DFT results

At the MACE-MPA-0+D3(BJ) (machine-learned potential) level, ZnInPS (R3m) shows a lowest optical phonon frequency at Γ (imaginary shown as negative) of 62.20 cm-1.

At the PET-MAD-S 1.6 (machine-learned potential) level, V$_3$TiC$_3$ (No. 160) shows an elastic modulus C$_{44}$ of 56.92 GPa, a Poisson's ratio (Voigt–Reuss–Hill average) of 0.287, a longitudinal wave velocity of the polycrystalline aggregate of 7.855 km s⁻¹, a polycrystalline shear wave velocity of 4.296 km s⁻¹ and a Debye temperature (elastic) of 658.4 K.

According to r²SCAN+rVV10, carbon dioxide (No. 64) has a ρ of 1.808 g/cm3, an average nearest-neighbor distance ⟨d$_{NN}$⟩ of 1.161 Å and a minimum nearest-neighbour distance for C of 1.161 Å. Measurements on CO2 (cubic, Pa-3) find a density of 1.56 g/cm³ (194 K).

According to PBE+U, Mn$_2$La$_2$BaO$_7$ (No. 63) has a total magnetic moment per atom of 0.7 μ_B/atom.

According to DFT-PBEsol, rock-salt hafnium(III) nitride (+1.2% uniaxial strain along [111]) has a calculated band gap E$_g$ of 0.0 eV. As measured, unstrained HfN (Fm-3m) has a band gap of 0 eV (a metal, no gap).

According to DFT-HSE06, TiLi$_2$Ag$_2$S$_4$ (No. 121) (+1% uniaxial strain along [001]) has a photon energy at which the absorption coefficient reaches 10 μm⁻¹ of 3.370 eV, a reflectance (589 nm) of 17.06 %, a refractive index n (λ = 589 nm) of 2.407, a k at 589 nm of 0.000, a refractive index n (λ = 193 nm) of 1.402 and a k at 193 nm of 0.917.

At the DFT-PBEsol level, PtCo$_4$V$_2$GeSi$_4$ (No. 107) (at 5 GPa) shows a calculated band gap E$_g$ of 0.0 eV.

At the optPBE-vdW level, Ni$_2$MgO$_3$ (No. 71) (remark: not the ground state) shows a total magnetic moment per atom of 0.6 μ_B/atom.

According to DFT-PBEsol, Nb (Im-3m) has a mean atomic volume of 17 Å³ per atom. When Nb (Im-3m) is measured, the volume is 17.98 Å³/atom (diffraction).

At the DFT-HSE06 level, In$_3$Rh$_4$Sc (No. 166) (+6.75% shear strain between [1-100] and [0001]) (remark: doubtful: the average over energy may be far from the value at the Fermi level itself, and can even change the other way) shows a near-Fermi-level density of states (DOS, window half-width ≈ 0.2 eV) of 0.353 states/eV per atom.

At the r²SCAN+D3(BJ) level, C$_{14}$H$_{12}$O$_8$S$_4$ (No. 2) (+0.5% uniaxial strain along [001]) shows an orientationally averaged effective hole mass (harmonic average) of 2.200 m_0.

According to mBEEF, Ga$_2$Cr$_2$Y (No. 139) (remark: doubtful: it includes the strain energy of another functional's geometry) has a formation energy from the elements of -0.3 eV atom⁻¹.